BaMnSb2 (I4/mmm), +0.5% biaxial strain in the (001) plane by PBE => volume 31 Å3/atom [lab value: unstrained BaMnSb2 (I4/mmm): volume 31.22 Å³/atom (diffraction)]
Be2YN2Cl (P-6m2), +1.6% biaxial strain in the (0001) plane by LDA => conduction-band effective mass 1.08 m0